With DFT-r2SCAN, we obtain for NiCoRuSi₆ (P3m1, trigonal) (biaxially strained by +0.75% in the (0001) plane) a density of states N(E) averaged over approximately E_F ± 0.2 eV of 0.344 states/eV per atom. With DFT-PBEsol, we obtain for MgNiCr4O8 (F-43m) (+2.4% biaxial strain in the (111) plane) (remark: doubtful) a density of states N(E) averaged over approximately E_F ± 0.4 eV of 0.584 states/eV per atom, a near-E_F spin polarization of 14.52 % and an E(ε) − E(0) of 9.787 meV/atom. With optB88-vdW, we obtain for a sheet of PbSe (+4.8% biaxial strain in its plane) an EA of 3.56 eV. Calculations on ordered W₀.₅Mo₀.₅S₂ (P-6m2, hexagonal) with r2SCAN+rVV10 yield a formation energy per atom of -1.01 eV/atom. Calculations on a sheet of ReMoTe₄ with DFT-r2SCAN yield a workfunction of 4.48 eV. With LAK, we obtain for HfSiO4 (F-43m) a cell volume per atom of 22.9 Å^3/atom. In experiments on HfSiO4 (I41/amd), the volume is 10.73 Å³/atom (diffraction). Calculations on a sheet of moly disulfide (+1% uniaxial strain along the shortest lattice vector) with DFT-PBE yield an electron effective mass m* of 0.44 mₑ. Calculations on ordered Sn₀.₂₅Si₀.₇₅O₂ (C2, monoclinic) (lattice fixed to that of GeSi₃O₈) with rSCAN yield a calculated direct gap E_g,dir of 4.057 eV. With RPBE, we obtain for a sheet of SnPtTe4 an EA of 4.60 eV. With DFT-PBEsol, we obtain for ordered Si₀.₅Ge₀.₂₅Sn₀.₂₅ (P-4m2, tetragonal) (biaxially strained by +1% in the (001) plane) (remark: without LO-TO splitting) a top zone-centre optical mode of 368 cm⁻¹. Calculations on Mn₂ScInO₆ (P-3m1, trigonal) (FM) with DFT-PBE (remark: doubtful: it includes the strain energy of another functional's geometry) yield a formation energy per atom of -2.14 eV/atom. With DFT-PBE, we obtain for Sb₂Pb₂O₇ (Fd-3m, cubic) (-2% uniaxial deformation along [110]) a cell volume per atom of 14.4 Å^3/atom. When unstrained Sb2Pb2O7 (Fd-3m) is measured, the volume is 12.78 Å³/atom (diffraction). With DFT (LDA), we obtain for Fe₃Cu₃SSe₅ (P3m1, trigonal) (biaxially strained by +3% in the (0001) plane) a net magnetization of 0.63 Bohr magnetons per atom. With LAK, we obtain for AlPtCoTi (Pmmm, orthorhombic) a net magnetization of 0.32 Bohr magnetons per atom. Calculations on PbSi₄C₅ (I-4m2, tetragonal) with DFT-PBEsol yield a C33 of 318.2 GPa, a C44 of 166.9 GPa, a Poisson's ratio ν_H in the Hill approximation of 0.205, an aggregate compressional wave velocity V_P of 8.385 km/s, an aggregate shear-wave velocity V_S of 5.106 km/s and a Debye temperature derived from elastic moduli of 741.1 K. Calculations on TiSnSe4 (P-3m1) with PBE+D3(BJ) yield a lattice parameter a of 3.680 Å, a lattice constant c of 11.82 Å, a density ρ of 5.778 g/cc, a mean nearest-neighbor separation of 2.636 Å, a shortest Sn–neighbor distance in the first coordination shell of 2.685 Å and a largest Sn–ligand distance in the first coordination shell of 2.685 Å. With DFT-r2SCAN, we obtain for SnAl₂BaO₆ (I-42m, tetragonal) a cell volume per atom of 10.9 Å^3/atom. Calculations on GeHf₂O₆ (C2, monoclinic) with DFT-PBE yield a harmonic average of the effective mass of holes over crystal directions of 3.963 mₑ. Calculations on In₃NPAs (P3m1, trigonal) (-1.5% uniaxial deformation along [0001]) with PET-OMat-S (machine-learned potential) yield a cell volume per atom of 23.6 Å^3/atom. Calculations on SnZrHf₂O₈ (I-42m, tetragonal) with DFT-PBE yield a harmonic average of the effective mass of holes over crystal directions of 1.598 mₑ. With DFT-PBEsol, we obtain for cubic Pb₂CoTeO₆ (remark: not the ground state) a net magnetization of 0.31 Bohr magnetons per atom. Calculations on Sn₃ZnO₄ (P4mm, tetragonal) (under an applied pressure of 1.5 GPa) with rVV10 yield a cell volume per atom of 17.2 Å^3/atom. Calculations on YLaTaNbO8 (P2) with HSEsol yield a calculated band gap of 5.00 eV. With mBJ, we obtain for anti-Ruddlesden-Popper Sr₄Sb₂O a calculated direct gap E_g,dir of 1.624 eV. With DFT-PBEsol, we obtain for GdPt4In (F-43m) (+1.5% biaxial strain in the (001) plane, other dimensions held) a net magnetization of 1.16 Bohr magnetons per atom. With PET-MAD-S 1.6 (machine-learned potential), we obtain for Cr₂WTiC₂ (P4mm, tetragonal) (-1.5% uniaxial deformation along [110]) an E(ε) − E(0) of 4.208 meV/atom and a stress along the uniaxial loading direction (positive for tension) of -8.313 GPa. With RPBE, we obtain for MgSnO2 (P4mm) (remark: doubtful: it includes the strain energy of another functional's geometry) a formation energy per atom of -1.66 eV/atom. Calculations on ZrHfCN (R3m, rhombohedral) with revTPSS yield a density of states N(E) averaged over approximately E_F ± 0.2 eV of 0.235 states/eV per atom and a mean Fermi velocity ⟨v_F⟩ of 8.701 10⁵ m/s. With WC, we obtain for hexagonal close-packed elemental tin (hcp (A3) input geometry) a calculated band gap of 0.00 eV. Measurements on Sn (α, Fd-3m) find a band gap of 0.0 eV (0 K). With DFT-HSE06, we obtain for ordered CdSe₀.₄Te₀.₆ (I-4m2, tetragonal) (strained +1.2% in shear between [110] and [001]) a calculated direct gap E_g,dir of 1.420 eV. Calculations on ordered CsCl₀.₅Br₀.₅ (Fm-3m, cubic) with SevenNet-l3i5 (machine-learned potential) yield a lowest zone-centre optic mode frequency (negative when imaginary) of 52.84 cm⁻¹. Calculations on TaTi₅C₄ (P3m1, trigonal) with DFT-PBE yield a net magnetization of 0.07 Bohr magnetons per atom.